First-principles data

[DFT (LDA)] tetragonal C1 Hf4 N2 in I4/mmm, (100) slab, 4.5 Å film: E_vac − E_F = 3.1 eV
[DFT-PBEsol] tetragonal As1 Ga3 P2 in P4̄m2: calculated widest DOS gap near the Fermi level E_F = 1.259 eV, calculated HOMO-LUMO energy gap ΔE_HL = 1.259 eV
[r2SCAN+D3(BJ)] orthorhombic calcium zirconium sulfide (CaZrS₃) in Pnma, (010) slab, 5.5 Å film: electron affinity (EA) = 4.3 eV
[DFT (LDA)] tetragonal Ge1 Mo1 Si1 in I4mm, (110) slab, 11.5 Å film: E_vac − E_F = 4.6 eV
[PBE+D3(BJ)] rhombohedral cadmium chloride (CdCl₂) in R3̄m: volume = 25 Å³/atom [measured: volume 24.94 Å³/atom (diffraction)]
[rSCAN] InGaN2 in R3m, neutral O interstitial, 28-atom cell: calculated widest DOS gap near the Fermi level E_F = 0.795 eV, calculated HOMO-LUMO energy gap ΔE_HL = 0.795 eV [measured: In0.5Ga0.5N (alloy, wurtzite, P63mc): band gap 1.75 eV (film, 295 K, optical absorption)]
[DFT-PBEsol] monoclinic Ge2 S6 Sn1 in C2 (remark: doubtful): harmonic average of the effective mass of holes over crystal directions = 1.369 m_e
[DFT-PBE] orthorhombic zirconium (Zr) in Cmcm, substitutional Ca, under -1.5% of biaxial strain in the (10-10) plane, 3.12% Ca: electronic density of states near the Fermi level (within about 0.4 eV) = 1.111 states/eV per atom
[DFT-PBE] rhombohedral ordered PbS₀.₈Se₀.₂ in R3̄m, (112̄0) slab, 8.6 Å film: mean NN distance = 2.768 Å, slab thickness between the outermost nuclei = 6.550 Å, shortest interatomic distance = 2.748 Å
[SevenNet-0 (machine-learned potential)] hexagonal C2 Nb1 Si1 in P6₃mc (remark: doubtful: it relaxed to a cell whose proportions differ from the given one's by over 8%): C44 = 65.01 GPa
[DFT-PBEsol] hexagonal tin carbide (SnC) in P6₃mc, N at the C position (site 1 of 2), 1 in 16: calculated widest DOS gap near the Fermi level E_F = 0.322 eV, calculated HOMO-LUMO energy gap ΔE_HL = 0.000 eV
[DFT (LDA)] monoclinic Hf1 S2 Se2 Ti1 in Pm (remark: doubtful: it includes the strain energy of another functional's geometry): E_form = -1.4 eV per atom